r2SCAN+rVV10 predicts that the monoclinic Sc₅Ge₂(111) surface (space group C2/c, no. 15) has a surface energy γ of 1.48 J/m².
r2SCAN+rVV10 predicts that monoclinic Ge₂SiSe₆ (space group C2/c, no. 15) has a bulk modulus B_0 of 28 GPa.
r2SCAN predicts that monoclinic Na₂ZnPtO₄ (space group P2/c, no. 13) has a self-trapping energy E_ST of a hole of 0.23 eV and a STH level depth of 0.71 eV.
In the lab, Au2S (Pn-3m) shows a volume of 21.09 Å³/atom (diffraction). r2SCAN gives Au2S (space group Pn-3m) a cell volume per atom of 24.5 Å^3/atom.
r2SCAN+rVV10 predicts that orthorhombic Sr₂Au₃Cd₅ (space group Cmc2₁, no. 36) has a shear modulus μ of 17 GPa and an elastic modulus of 46 GPa.
r2SCAN gives the beta-HgO₂(111) surface (remark: may be polar) a surface energy γ of 0.50 J/m².
r2SCAN+rVV10 predicts that rhombohedral Sr₂Cu₂In (space group R3̄m, no. 166) (remark: the magnetic order is undecided) has a magnetization M of 0.05 μB per atom.
r2SCAN predicts that trigonal Be₃₅ReO₃₆ (space group P3m1, no. 156) has a largest atomic magnetic moment of 2.00 Bohr magnetons and a saturation magnetisation μ_0M_s of 0.11 T.
an estimate of Ce³⁺'s light (PBEsol ΔSCF and a learned potential's force constants, scaled to measurement) gives monoclinic Ba₂Zn₂ClF₇ (space group P2₁/m, no. 11) an estimated Ce³⁺ 5d→4f emission energy of 4.16 eV.
r2SCAN gives monoclinic PbLa₂₄Ti₁₁O₆₀ (space group Pm, no. 6) a magnetization M of 0.00 μB per atom.
r2SCAN+rVV10 predicts that orthorhombic Ba₆AgIn₃ (space group Amm2, no. 38) has a cell volume per atom of 42.5 Å^3/atom.
r2SCAN gives Ag8Hg3RhGe4Te8S8 (space group P1) a magnetization M of 0.00 μB per atom.